At the SCAN level, rhombohedral SbNiF6 in R-3, no. 148 shows a magnetization M of 0.14 Bohr magnetons per atom.
According to HSE06, trigonal NaFeAlH6 in P312, no. 149 (biaxially strained by +1.5% in the (0001) plane) has an electron band mass of 1.09 m_0.
At the r²SCAN level, tetragonal Ba2ZnF6 in I4/mmm, no. 139 (biaxially strained by -3% in the (110) plane) shows a mean atomic volume of 14.6 Å^3/atom.
At the PET-OMat-S (machine-learned potential) level, CoNiCu9Al in P3m1 (remark: without LO-TO splitting) shows a highest-frequency Γ mode without LO–TO splitting of 301 cm⁻¹.
At the PBEsol+D3 level, Cl in Cmce (remark: doubtful: it includes the strain energy of another functional's geometry) shows a total energy with respect to the P21/c structure of -16.43 meV per atom.
At the PBEsol level, NbIrPb in F-43m shows a mean atomic volume of 20.3 Å^3/atom.
At the r²SCAN level, GdAgOS in P4/nmm shows a ΘD (elastic) of 290.3 K.
At the PBEsol level, rhombohedral PbMo6C3Ge4 in R3m, no. 160 shows a N(E) within ~0.4 eV of EF of 0.734 states/eV per atom.
At the BEEF-vdW level, tetragonal Pu4LuCo3 in I4/mcm, no. 140 (remark: doubtful) shows a ΔEf of -0.13 eV atom⁻¹.
According to r²SCAN, tetragonal Fe6Co2MnNi in P4mm, no. 99 (ordered P4mm structure with 0% unlike-atom pairs) has a magnetization M of 2.48 Bohr magnetons per atom.
According to PBEsol, O'3-NaNiO2 in C2/m (+1.5% biaxial strain in the (001) plane) has a N(E) within ~0.2 eV of EF of 0.242 states/eV per atom, a mean magnitude of the group velocity on the Fermi surface of 1.347 10⁵ m/s, a spin polarization near the Fermi level of 83.43 %, a maximum local spin moment of 0.701 μB, a total energy per atom referenced to zero strain of 3.598 meV per atom and a direction-averaged in-plane stress σip (positive for tension) of 4.134 GPa. Measurements on unstrained NaNiO2 (monoclinic Jahn-Teller distorted layered structure, C2/m) find an ordered moment of 1 μB (powder, for Ni, neutron diffraction).
According to LDA, rhombohedral Sr2BiI in R-3m, no. 166 has a bulk elastic modulus of 28 GPa.
According to HSE06, trigonal ordered In0.25Al0.75Sb0.25As0.75 in P3m1, no. 156 (biaxially strained by +2% in the (0001) plane) has a calculated smallest valence-to-conduction band gap at the same k-point of 1.027 eV, a total energy per atom referenced to zero strain of 9.086 meV per atom and a direction-averaged in-plane stress σip (positive for tension) of 2.709 GPa.
At the PBEsol level, orthorhombic SrHfO3 in Cmcm, no. 63 (uniaxially strained by +2% along [100]) shows a calculated bandgap energy of 3.54 eV. Experiment gives unstrained SrHfO3 (cubic perovskite, Pm-3m) a band gap of 6.1 eV.
At the PBEsol level, orthorhombic LaY2ScP4 in Imma, no. 74 (ordered Imma structure with 62% unlike-atom pairs) shows a ΔEf of -1.54 eV atom⁻¹.
At the r²SCAN level, hexagonal Mg2PtAl in P6_3/mmc, no. 194 shows a N(E) within ~0.2 eV of EF of 0.265 states/eV per atom.